Simulation summary

[HSE12s] tetragonal Cu5AlP in P4/mmm, selenium-for-phosphorus substitution (Se_P), 1 in 4: D(E) averaged from about 0.4 eV below to about 0.4 eV above EF = 0.223 states/eV per atom
[HSE06] Cs2Na3LiAs2 in Pm, Pb substituting for Na (next to 3 As, 1 Li and 2 Na), 1 in 12: substitutional energy = 1.0 eV
[vdW-DF-cx+U+SOC] orthorhombic EuZnAl3 in F222: D(E) averaged from about 0.4 eV below to about 0.4 eV above EF = 0.276 states/eV per atom, largest local spin magnetic moment μ_spin = 6.682 μ_B, maximum on-site orbital magnetic moment (absolute value) = 0.056 μ_B
[PBEsol] orthorhombic MnFePd2PtNi3 in Pmmm: D(E) averaged from about 0.4 eV below to about 0.4 eV above EF = 0.777 states/eV per atom, spin polarisation in the vicinity of the Fermi level = -23.51 %, largest local spin magnetic moment μ_spin = 3.515 μ_B, mixing energy relative to MnFePt3Ni3 and MnFePd3Ni3 in the Pmmm structure = 4.838 meV atom⁻¹
[PBEsol] monoclinic ZrPdGe in P21/m, (0 1 0) slab, 7.9 Å film: E_surf = 2.2 J/m2
[PBEsol] La3InGe in Fmmm, (110) surface, 11.6 Å film: D(E) averaged from about 0.2 eV below to about 0.2 eV above EF = 0.989 states/eV per atom
[HSE03] monoclinic V3PtN in C2/m, (1 0 0) slab, 13.2 Å film: calculated band-gap energy = 0.0 eV
[HSE06+D3(BJ)] monoclinic PtInF6 in C2/m: calculated band-gap energy = 0.0 eV
[r²SCAN] tungsten diselenide (WSe2), nanosheet: length of lattice vector a = 3.314 Å, height difference Δz between the highest and lowest atoms = 3.323 Å
[rev-vdW-DF2] cubic Ti3In in Pm-3m, germanium-for-indium substitution (Ge_In), 1 in 8: substitutional energy = -0.9 eV
[r²SCAN] ε-tantalum nitride in P-62m, silver-for-tantalum substitution (Ag_Ta) (3-fold site), 1 in 18: length of lattice vector a = 5.223 Å, unit cell dimension c = 2.901 Å, average distance from the dopant site to its 3 nearest neighbors = 2.180 Å, change in cell volume per atom = 0.582 %
[HSE12s] tetragonal V5W4Cr in P4/mmm, (1 1 0) slab, 6.4 Å film: D(E) averaged from about 0.2 eV below to about 0.2 eV above EF = 0.808 states/eV per atom
[HSE06] monoclinic Ba6Mn6Zn6Se17S in Cm (remark: not the ground state): length of lattice vector a = 14.06 Å, lattice constant b = 12.39 Å, unit cell dimension c = 10.41 Å
[LDA] Zr2Te in C2/m, (100) surface, 22.8 Å film (remark: doubtful: it includes the strain energy of another functional's geometry): E_surf = 0.9 J/m2
[rev-vdW-DF2] triclinic HfZr5S2Se10 in P1: formation energy from the elements = -1.4 eV atom⁻¹
[HSE06] orthorhombic SnSeTe in Pnma, (1 1 0) slab, 7.8 Å film: D(E) averaged from about 0.2 eV below to about 0.2 eV above EF = 0.321 states/eV per atom
[PBEsol] TiAl3-type VPd3, tin-for-palladium substitution (Sn_Pd) (site 2 of 2), 1 in 24: substitutional energy = -0.4 eV
[r²SCAN+SOC] tetragonal Mg2Rh5GaB2 in P4/mbm, indium-for-gallium substitution (In_Ga), 1 in 4: substitutional energy = 1.0 eV
[r²SCAN] cubic HfRu2Ge in Fm-3m: D(E) averaged from about 0.4 eV below to about 0.4 eV above EF = 0.177 states/eV per atom
[r²SCAN] Ag2AuGaF6 in C2/m: formation energy from the elements = -1.8 eV atom⁻¹
[PET-MAD-S 1.6 (machine-learned potential)] BaMg6Ga4 in P-6m2, neutral Ga vacancy (8-fold site), 33-atom cell, from the pure elements: formation enthalpy = 1.3 eV
[LDA] La4Sc in I4/mmm, (101) surface, 3.6 Å film (remark: doubtful: it includes the strain energy of another functional's geometry): E_surf = 1.1 J/m2
[r²SCAN] cotunnite (lead chloride) in Pnma, (1 1 0) slab, 7.2 Å film: electron affinity χ = 3.0 eV
[PBEsol] tetragonal tin disulfide (SnS2) in I41/amd, arsenic-for-sulfur substitution (As_S), 1 in 16: calculated largest spacing between adjacent energy levels near the Fermi level = 0.293 eV, calculated energy separation between the highest filled and lowest empty states = 0.000 eV [measured: undoped SnS2 (P-3m1): band gap 2.34 eV (indirect absorption edge at 5-300 K)]